{"compound": "Heusler Cu2ScAl", "method": "DFT-PBEsol", "a-axis length [Å]": 6.1273, "observed": "a = 6.199 Å"}
{"compound": "initially bare W(110), after adsorbing 3.5 H per nm²", "system": "removal of one surface atom as W(g), 0.85 nm² cell", "method": "r²SCAN+rVV10", "remark": "not checked against measurements; an upper bound", "removal energy of the most easily removed site found, with surface species providing any ligands [eV]": 10.31}
{"compound": "bare NiAl(110)", "system": "surface Al atom (bonded to 6 Ni and 2 Al, and to N of the adsorbate; 0.2 Å above the adsorbate-free surface's top heavy atom) beside intact adsorbed tBuNH2, coverage 1.08 per nm²", "method": "r²SCAN on r²SCAN+rVV10 geometries", "atoms-in-molecules (AIM) charge on Al in the ground state [e]": 1.74, "Bader charge of Al with the core hole (hole charge included) [e]": 0.34}
{"compound": "beta-Si3N4", "space_group": "P63/m", "system": "C on N's site next to O on N's site, charge 0, on the N site with 3 Si at 1.73 to 1.74 Å and the N site with 3 Si at 1.73 Å, atom: O with 3 Si at 1.75 to 1.86 Å, part of the defect", "method": "DFT-r2SCAN", "QTAIM atomic charge of O in the ground state [e]": -1.69}
{"compound": "gaseous B(OEt)", "system": "name: ethoxoboron", "method": "ωB97X-D3(BJ)", "Hirshfeld charge on B [e]": -0.04, "partial charge of the coordinated ethoxy group in the Hirshfeld scheme [e]": 0.04}
{"compound": "thermal ALD of Ru on Ru(0001) from Ru(acac)2(CO)2, then AlH3(N(CH3)3)", "system": "doses: 10 Pa for 2 s then 100 Pa for 10 s, with 5 s purges, acac: acetylacetonate", "method": "a mean-field microkinetic model on RPBE//rev-vdW-DF2 (worse than guessing on published processes)", "remark": "this model missed its lab check; the model has no sink for the precursor's carbon, so any that stays limits growth; the cycles deposit an excess of the co-reactant's metal, with solid Ru2Al3 favoured; the co-reactant alone keeps depositing its own metal", "net Ru loading per cycle at T = 300 °C [atoms/nm²]": 0.00, "net Ru loading per cycle at T = 400 °C [atoms/nm²]": 0.00}
{"compound": "Ge-alloyed polar Pca2₁ Hf0.25Zr0.75O2 with Ge on 3.12% of cation sites", "system": "0 GPa, Zr24Hf7GeO64 quasirandom supercell, single configuration", "method": "r²SCAN+rVV10", "average Born effective charge of Ge [e]": 4.45, "average Born effective charge of Zr [e]": 5.35, "average Born effective charge of Hf [e]": 5.27, "average Born effective charge of O [e]": -2.65}
{"compound": "amorphous InGaZnO4 of low density (5.24 g/cm³)", "system": "24 Ga atoms, defect-free, quenched sample 1", "method": "r²SCAN with semicore states", "remark": "such values missed their lab check; a learned potential made the glass", "avg. ⁷¹Ga QCC magnitude (C_Q, all sites) [MHz]": 17.5, "mean gallium-71 quadrupolar coupling magnitude C_Q for the 20 atoms with 4 oxygen nearest neighbours [MHz]": 17.6, "mean gallium-71 quadrupolar coupling magnitude C_Q for the 4 atoms with 5 oxygen nearest neighbours [MHz]": 16.9}
{"compound": "gaseous MoOCl(OEt)", "system": "name: chloro(ethoxo)oxomolybdenum", "method": "PBE0-D3(BJ)//ωB97X-D3(BJ)", "remark": "not checked against measurements", "IP_vert [eV]": 8.46, "adiabatic ionization potential [eV]": 8.06, "vertical EA [eV]": 1.23, "adiabatic electron affinity [eV]": 1.38, "vertical electron detachment energy of the anion [eV]": 1.53}
{"compound": "formation of the CF3⁻ fragment ion from gas-phase AlH2(CF3)⁻ by neutral loss of AlH2", "method": "ωB97M-V//ωB97X-D3(BJ)", "remark": "not checked against measurements", "dissociation energy (T = 0 K) [eV]": 2.61}
{"compound": "Q³ α-cristobalite SiO2(101) surface (4.9 SiOH nm⁻²)", "system": "band of the symmetric Si-Cl stretch of Cl bonded to Si (mixed with the motion of the slab's own bonds; skeletal bend at Si bonded to three Cl and O; one mode per cell) at the reacting site after the step O-H* + Si(nPr)Cl3 → O-SiCl3* + C3H8, 1.6 nm² surface cell", "method": "rev-vdW-DF2", "remark": "the product may have lower forms", "mean bond distance of the stretching bonds [Å]": 2.039}
{"compound": "gaseous OsH⁻", "system": "triplet, anion of: osmium monohydride", "method": "r²SCAN-D4//ωB97X-D3(BJ)", "remark": "a ground state's spin is unsure", "electronic energy of the quintet relative to the triplet [eV]": 0.14}
{"compound": "isolated system of one neutral beryllium atom and one neutral barium atom", "system": "lowest electronic state found, relative to the separated-atom limit", "method": "scalar-relativistic MP2", "remark": "not checked against measurements; less sure, as one determinant describes the pair poorly", "interatomic potential at 0.5 Å [eV]": 519.1, "interatomic potential at 1.3 Å [eV]": 20.74, "interatomic potential at 1.4 Å [eV]": 14.77, "interatomic potential at 1.5 Å [eV]": 10.73, "interatomic potential at 1.6 Å [eV]": 7.996, "interatomic potential at 1.8 Å [eV]": 4.826}
{"compound": "2H-WSe2 (space group P63/mmc) doped with 2.0×10²¹ cm⁻³ arsenic occupying 6.25% of the selenium sites", "system": "bulk layered structure, periodically repeated neutral impurities, r2SCAN+rVV10 lattice of the pure host, spin-orbit coupling not included", "method": "TASK on r²SCAN+rVV10 geometries", "remark": "the same calculation in HSE06 missed its lab check", "computed E_g(charged) − E_g(neutral) for the undoped host with as many holes in jellium [eV]": 0.008}
{"compound": "amorphous GaZnO_x (Ga/Zn = 1/5)", "system": "Zn atom (neighbours O at 1.95, 1.96, 1.98 and 2.00 Å; nearest metal Zn at 2.75 Å; 4.33 Å from the defect) at an O vacancy (charge +1; the missing O was bonded to 1 Ga and 3 Zn; nearest metals Ga at 1.7 Å, Zn at 1.8 Å, Zn at 2.8 Å, Zn at 2.8 Å and Zn at 3.1 Å)", "method": "HSE06 on r²SCAN geometries", "remark": "not checked against measurements; a learned potential made the glass; the isotropic part lacks core polarization; this form is never the stable one in HSE06", "isotropic HFCC of ⁶⁷Zn [MHz]": 11.4, "smallest-magnitude principal value of the ⁶⁷Zn hyperfine tensor [MHz]": 10.4, "principal ⁶⁷Zn HFCC (middle in magnitude) [MHz]": 10.7, "⁶⁷Zn hyperfine principal value (largest in magnitude) [MHz]": 13.1}
{"compound": "gas-phase reaction TeH(NHtBu) → Te + tBuNH2", "method": "ωB97M-V//PBE0-D3(BJ)", "remark": "not checked against measurements; spin-orbit coupling is treated only roughly", "ΔrH(298 K) [kJ/mol]": 44.4, "Gibbs energy change on reaction at 298 K and 1 bar [kJ/mol]": 8, "Gibbs energy change on reaction at 500 K and 1 bar [kJ/mol]": -17, "Gibbs energy change on reaction at 700 K and 1 bar [kJ/mol]": -41}